Simulation summary

## calcite LuBO3
r2SCAN meta-GGA results
atomic volume: 11 Å³ per atom
measured: volume 11.31 Å³/atom (diffraction)

## ZnAl3ZrN5 (P21)
r2SCAN meta-GGA results
electronic dielectric permittivity ε_el (r2SCAN meta-GGA): 5.27

## MgIn3SnP5 (P1, triclinic)
r2SCAN meta-GGA results
electronic dielectric permittivity ε_el (r2SCAN meta-GGA): 9.03

## YPtSe (P4/nmm)
r²SCAN+rVV10 results
bulk modulus B_0: 106 GPa